Q: What does DFT (PBEsol) give for the (10-10) CoNi2O3 surface in P-3m1 (5.0 Å thick)?
A: The density of states within about 0.2 eV of the Fermi level is 1.051 states/eV per atom, the spin polarisation near the Fermi level is -21.67 % and the largest spin moment on one atom is 1.146 μB.

Task: estimate the rev-vdW-DF2 result for a sheet of 2H-WTe2 in P63/mmc (2 layers).
Answer: mean distance to the nearest neighbour 2.735 Å, height between the outermost atoms 10.74 Å and mean spacing of the layers 7.099 Å

Task: estimate the DFT (PBEsol) result for HfWTe8 in P422.
Answer: elastic constant C33 82.46 GPa and elastic constant C44 12.05 GPa

Q: What does DFT (PBE) give for O on the N site (ON) in HfMoCN in P3m1 (substitution level 1/9)?
A: The density of states within about 0.4 eV of the Fermi level is 0.368 states/eV per atom.

Q: What does PET-OMAD-S (machine-learned potential) give for HfWCN in P3m1?
A: The volume is 11.0 Å³/atom.

Task: estimate the DFT (PBE) result for L12 Fe3Pt in Pm-3m.
Answer: density of states within about 0.2 eV of the Fermi level 1.086 states/eV per atom, mean Fermi velocity 2.932 10⁵ m/s, spin polarisation near the Fermi level -66.01 % and largest spin moment on one atom 2.788 μB
Experiment gives it an ordered moment of 2.7 μB (for Fe).

Task: estimate the DFT (PBEsol) result for Li substituting for Mg (site 1 of 2) in Mg4ZnO5 in C2/m (8.33% Li) (remark: doubtful: the moment doesn't fit the electron count, so bands are partly filled on this k-mesh).
Answer: net spin moment of the cell 0.716 μB and largest spin moment on one atom 0.073 μB

Task: estimate the DFT (PBE) result for the (010) ordered Ga0.75Al0.25P0.5As0.5 surface in Cm (7.9 Å thick).
Answer: electron affinity 4.15 eV

Task: estimate the DFT (LDA) result for YSc3Si6N8O6 in Cm.
Answer: hole mass (harmonic mean over directions) 1.625 m_e

Task: estimate the DFT (PBEsol) result for the (010) surface of Zr4CN3 in C2/m (6.4 Å film).
Answer: calculated band gap 0.00 eV

Q: What does MACE-MPA-0+D3(BJ) (machine-learned potential) give for neutral P on the N site (PN) in B4PN3 in P-43m (64-atom supercell, referenced to the pure elements)?
A: The formation energy is 2.46 eV.

Task: estimate the DFT (PBE) result for Ge2N2O in Cmc21.
Answer: formation energy -0.52 eV/atom